## BaHfN2 (P4/nmm)
HSE06 results
theoretical band gap: 2.28 eV
expt.: band gap 2.17 eV (polycrystal, optical absorption edge)

## V₂O₄F (Cc, monoclinic)
r²SCAN+U results
theoretical band gap: 1.36 eV

## La₆FeSn₂ (Fm3̄m, cubic)
r²SCAN results
theoretical band gap: 0.00 eV

## ordered Mg₀.₂₅Cd₀.₅Zn₀.₂₅O (Imma, orthorhombic)
HSE06 results
theoretical band gap: 1.94 eV